Simulation summary

compound, symmetry, case, measured, functional, remark, volume [Å³/atom]
LaNbO4, I41/a, -, LaNbO4 (C2/c): volume = 13.95 Å³/atom (diffraction), PBE, -, 14.4
Ti₃Nb₂N₅, "R3̄m, no. 166", at p = 12 GPa, -, rSCAN, -, 9.6
IrNi2Si6, I4/mmm, at 4.5 GPa, -, PET-OMAD-S (machine-learned potential), -, 13.4
Cs3RbF4, Cmmm, +0.75% uniaxial strain along [100], -, PBE, -, 27.5
rock-salt MgS, Fm-3m, -, volume = 17.61 Å³/atom (diffraction), LDA, -, 16.9
KH, "Fm3̄m, no. 225", -, volume = 23.15 Å³/atom (diffraction), rev-vdW-DF2, -, 22.3
ScGaSnO5, P2/m, -, -, PBE, -, 13.0
beta-ZrNCl, -, -, volume = 17.29 Å³/atom (diffraction), r2SCAN+D3(BJ), -, 17.2
Be₂NbScSi₂, "P3̄m1, no. 164", at p = 4 GPa, -, SevenNet-0 (machine-learned potential), -, 13.2
NaBiO₃, "R3̄c, no. 167", -, NaBiO3 (R-3): volume = 14.31 Å³/atom (diffraction), SevenNet-0 (machine-learned potential), -, 14.0
luzonite-type In₀.₇₅Ga₀.₂₅As, "P4̄3m, no. 215", -, -, PBE, -, 28.3
GeO₂, "C222₁, no. 20", -, GeO2 (P42/mnm): volume = 9.26 Å³/atom (diffraction), r2SCAN, -, 16.2
ordered Sn₀.₆₂₅Si₀.₃₇₅, "P3m1, no. 156", +0.75% biaxial strain parallel to (0001), -, MACE-MPA-0 (machine-learned potential), -, 29.7
Hf₇V, "P6̄m2, no. 187", -2% biaxial strain parallel to (0001), -, PBEsol, doubtful, 20.3
NbAl₂, "I4/mmm, no. 139", -, -, PET-OMat-S (machine-learned potential), -, 16.6
Mo₃Ru₃Co, "R3m, no. 160", -1.5% biaxial strain parallel to (0001), -, PET-OMat-S (machine-learned potential), -, 14.0
AlSb, R-3m, at 2 GPa, AlSb (F-43m) at ambient pressure: volume = 28.86 Å³/atom (diffraction), PBEsol+D3(BJ), -, 20.7
α-CsCl, Pm-3m, +0.75% biaxial strain in the (111) plane, unstrained CsCl (Pm-3m): volume = 34.84 Å³/atom (diffraction), PET-MAD-S 1.6 (machine-learned potential), -, 35.9
ordered Sn₀.₁₂₅Si₀.₃₇₅Ge₀.₅, "P3m1, no. 156", -, -, SevenNet-0 (machine-learned potential), -, 23.6
VCl₂, "C2/m, no. 12", +1.5% biaxial strain parallel to (001), -, PBE+D3(BJ), -, 20.5
GeC₇, "P4̄3m, no. 215", -, -, LAK, -, 7.3
ordered Cd₀.₅Hg₀.₅Se, "P4̄m2, no. 115", -, -, r2SCAN+D3(BJ), -, 28.8
ordered Ta₀.₅Nb₀.₅P, "Pmm2, no. 25", -2% strain applied along the [010] axis, -, MACE-MPA-0 (machine-learned potential), -, 15.4
Nb₃V₃Sn₂, "R32, no. 155", +1.6% biaxial strain parallel to (0001), -, MACE-MPA-0 (machine-learned potential), -, 17.7
α-quartz SiO₂, "P3₂21, no. 154", -1.2% biaxial strain parallel to (0001), unstrained SiO2 (P3121): volume = 12.56 Å³/atom (diffraction), r2SCAN, -, 12.4
HfTiRu2O8, P2/m, -1.2% uniaxial strain along [100], -, PBEsol, -, 10.9
Cs2AlGaS4, C2, -2.4% biaxial strain in the (001) plane, -, PBEsol, -, 29.0
rock salt RbBr, -, at p = 2 GPa, RbBr (Fm-3m) at ambient pressure: volume = 40.65 Å³/atom (diffraction), PBE+SOC, -, 38.1
fct PtFe, -, -, volume = 13.80 Å³/atom (diffraction), PBEsol, not the ground state, 13.3
Fe₂CoNiB₄, "Pm, no. 6", -, -, LDA, -, 7.5
zinc blende Si₀.₅Ge₀.₅, -, -, -, r2SCAN, -, 21.5
Cu₂GaAlO₄, "P2/m, no. 10", -, -, MACE-MPA-0+D3(BJ) (machine-learned potential), -, 10.6